We ran HISS on PbZnAg2S4 [No. 82] and found that its calculated band gap E_g is 1.36 eV.
We ran mBJ on InLaO3 [No. 194] ((0001) in-plane biaxial strain of -1.2%) and found that its calculated band gap E_g is 3.96 eV.
When V6Pb2BaO18 [No. 5] (sheared by +1.5% between the [001] and [010] axes) is calculated with PBEsol, the calculated band gap E_g is 2.48 eV.
When HfSSe [No. 164] is calculated with sX-LDA, the calculated band gap E_g is 1.00 eV.
We ran PBEsol on VLuBa2O6 [No. 225] and found that its calculated band gap E_g is 1.45 eV.
When Ga2AsSb [No. 115] is calculated with HSE06, the calculated band gap E_g is 0.80 eV. Experiment gives GaAs0.5Sb0.5 (alloy, F-43m) a band gap of 0.81 eV.
We ran LDA on tetrarooseveltite (BiAsO4) (biaxially strained by -1.5% in the (110) plane, cell otherwise fixed) and found that its calculated band gap E_g is 2.68 eV.
When monoclinic WMgO4 ((001) in-plane biaxial strain of -1%) is calculated with PBEsol, the calculated band gap E_g is 3.37 eV. Measurements on unstrained WMgO4 (wolframite, monoclinic, P2/c) find a band gap of 4.06 eV.